orthorhombic In3Sb (Pmm2, no. 25) (-1.2% biaxial strain in the (100) plane) was studied in GGA-PBEsol, where its volume equals 26.2 Å³/atom.

Within PET-OMAD-S (machine-learned potential), monoclinic Mg2ZnSn2 (P2/c, no. 13) is found to have a lowest optical phonon at the zone centre (negative if imaginary) of 24.73 cm⁻¹.

A nanosheet of In2GaSb3S9 was studied in GGA-PBEsol, where its calculated band gap equals 0.98 eV.

monoclinic AlTaP2Cl2 (P2/m, no. 10) was studied in GGA-PBEsol, where its density equals 5.152 g/cm³, its mean distance to the nearest neighbour equals 2.335 Å, its lattice constant a equals 5.307 Å, its lattice constant b equals 3.328 Å, its lattice constant c equals 6.512 Å and its β of the conventional cell equals 107.2 °.

hexagonal ordered ScGa0.5Al0.5O3 (P-6m2, no. 187) was studied in GW (G0W0@PBE), where its calculated band gap equals 5.38 eV.

tetragonal Rb2CaH4 (I4/mmm, no. 139) (-1% biaxial strain in the (110) plane) was studied in PET-MAD-S 1.6 (machine-learned potential) (remark: without LO-TO splitting), where its highest zone-center phonon equals 1187 cm-1.

Within optB88-vdW, Pb3CGe2 (I-4m2) is found to have a density of states within about 0.2 eV of the Fermi level of 0.344 states/eV per atom.

Within PET-OMat-S (machine-learned potential), KNaCl2 (P-3m1) (+0.75% biaxial strain in the (0001) plane) is found to have a volume of 27.9 Å³/atom.

cubic BaTiO3 (Pm-3m) was studied in DFT-LDA, where its calculated smallest direct gap equals 1.866 eV. In experiments on it, the band gap is 3.41 eV (thermal gap from high-temperature equilibrium conductivity (above 600 C), conductivity minimum vs PO2).

orthorhombic NaMnVO4 (Pnma, no. 62) was studied in PBE+U, where its lattice constant a equals 9.721 Å, its lattice constant b equals 6.959 Å and its lattice constant c equals 5.388 Å. In the lab, it shows a = 9.563, b = 6.882, c = 5.316 Å (293 K, diffraction, on the paper's own axes).

rocksalt barium monoselenide (Fm-3m, no. 225) (+2.4% biaxial strain in the (001) plane) was studied in GGA-PBEsol, where its energy relative to the unstrained cell equals 12.29 meV/atom and its mean in-plane stress, positive in tension equals 2.106 GPa.

rhombohedral Sr2CaGa3Si3H3 (R3, no. 146) was studied in GGA-PBE, where its volume equals 18.6 Å³/atom.